DFT results

When SrAs2Se2S2 (P1) is calculated with DD-RSH-CAM, the calculated band gap is 2.23 eV.
When intermetallic Ti4AlBi (C2/m) is calculated with HISS, the N(E) within ~0.4 eV of E<sub>F</sub> is 0.559 states/eV per atom.
We ran r2SCAN meta-GGA on W<sub>2</sub>Ni<sub>6</sub>MgZn<sub>3</sub> (I4mm) and found that its N(E) within ~0.4 eV of E<sub>F</sub> is 0.510 states/eV per atom, its highest Γ-point phonon frequency of the simulation cell is 338.9 1/cm and its WNi<sub>3</sub>Zn<sub>2</sub>–WNi<sub>3</sub>Mg<sub>2</sub> mixing energy (P4/mmm endmembers as reference) is -9.031 meV per atom.
We ran BEEF-vdW on HfNb2N3 (P-6m2) and found that its V/N is 11.1 Å3/atom.
We ran r2SCAN meta-GGA on Cs<sub>2</sub>Na<sub>2</sub>Cd<sub>2</sub>Te<sub>3</sub>Se (C2) and found that its calculated band gap is 1.71 eV.
When CuC<sub>4</sub>N<sub>2</sub>H<sub>4</sub>Cl<sub>2</sub> (C2/m) (at 3 GPa) is calculated with r2SCAN+D3(BJ), the maximum local spin moment is 0.606 μ_B.
We ran DFT (PBEsol) on Sb2Te3 (Fdd2) (remark: doubtful: it relaxed to a cell whose proportions differ from the given one's by over 8%) and found that its V/N is 32.0 Å3/atom. Measurements on Sb2Te3 (R-3m) find a volume of 31.24 Å³/atom (diffraction).
We ran r2SCAN0 on CrN2 (P63/mmc) and found that its calculated band gap is 1.36 eV.